r2SCAN run on Ca8Zn6AlCd (space group Cmmm) (remark: doubtful: the k-mesh, or the interpolation on it, may be too coarse) finished: lattice constant a = 7.402 Å, lattice parameter b = 14.79 Å, c lattice constant = 7.328 Å
r2SCAN run on TiHf2VO8 (space group C222) finished: lattice constant a = 5.455 Å, lattice parameter b = 10.04 Å, c lattice constant = 5.501 Å, mass density = 6.436 g/cm³, mean nearest-neighbour distance = 1.961 Å, minimum first-shell coordination distance d_min of V = 1.948 Å
PBEsol run on Fe3Ni5 (space group Cmmm) finished: lattice constant a = 6.986 Å, lattice parameter b = 7.018 Å, c lattice constant = 3.487 Å, mass density = 8.955 g/cm³, mean nearest-neighbour distance = 2.464 Å
r2SCAN run on C14H18Br2At2N2 (space group P-1), +1.5% uniaxial strain along [100] finished: lattice constant a = 7.846 Å, lattice parameter b = 8.394 Å, c lattice constant = 8.725 Å, mass density = 2.582 g/cm³, mean nearest-neighbour distance = 1.298 Å, minimum first-shell coordination distance d_min of N = 1.351 Å
HSE06+D3 run on body-centered cubic Ar finished: lattice constant a = 4.456 Å, mass density = 1.499 g/cm³, mean nearest-neighbour distance = 3.859 Å [observed: Ar (fcc, Fm-3m): density 1.623 g/cm³ (at low temperature)]
r2SCAN run on Ti6O (space group P-31c) finished: lattice constant a = 5.109 Å, c lattice constant = 9.462 Å, mass density = 4.707 g/cm³, mean nearest-neighbour distance = 2.091 Å, minimum first-shell coordination distance d_min of Ti = 2.091 Å, longest Ti bond length in the first coordination shell = 2.091 Å [observed: a = 5.14, c = 9.48 Å (diffraction)]
r2SCAN+D3(BJ) run on C2H2N2O (space group Pnma) finished: lattice constant a = 8.527 Å, lattice parameter b = 5.038 Å, c lattice constant = 7.065 Å, mass density = 1.533 g/cm³, mean nearest-neighbour distance = 1.117 Å [observed: a = 8.519, b = 5.427, c = 7.235 Å (single crystal, 293 K, single-crystal X-ray diffraction, on the paper's own axes)]
r2SCAN run on Ga7AlAs2Sb6 (space group Pm), +2.4% biaxial strain in the (001) plane finished: lattice constant a = 8.740 Å, lattice parameter b = 4.370 Å, c lattice constant = 11.75 Å, mass density = 5.163 g/cm³, mean nearest-neighbour distance = 2.589 Å, minimum first-shell coordination distance d_min of Sb = 2.631 Å
HSE06 run on CdGaSbS (space group R3m) finished: lattice constant a = 4.269 Å, c lattice constant = 20.77 Å, mass density = 5.104 g/cm³, mean nearest-neighbour distance = 2.480 Å
r2SCAN run on VTaSiC3 (space group P3m1) finished: lattice constant a = 3.190 Å, c lattice constant = 8.153 Å, mass density = 6.839 g/cm³, mean nearest-neighbour distance = 1.945 Å, minimum first-shell coordination distance d_min of Si = 1.916 Å, longest Si bond length in the first coordination shell = 1.928 Å
r2SCAN run on MgMnCu2N (space group P4/mmm) finished: lattice constant a = 4.046 Å, c lattice constant = 3.803 Å, mass density = 5.877 g/cm³, mean nearest-neighbour distance = 2.125 Å
r2SCAN+D3(BJ) run on C4H4N8O2 (space group P21/c), at 1.5 GPa finished: lattice constant a = 7.479 Å, lattice parameter b = 6.223 Å, c lattice constant = 7.524 Å, mass density = 1.978 g/cm³, mean nearest-neighbour distance = 1.169 Å, minimum first-shell coordination distance d_min of C = 1.073 Å [observed: C4H4N8O2 (P21/c): a = 7.581, b = 6.325, c = 7.891 Å (single crystal, 153 K, single-crystal X-ray diffraction, on the paper's own axes)]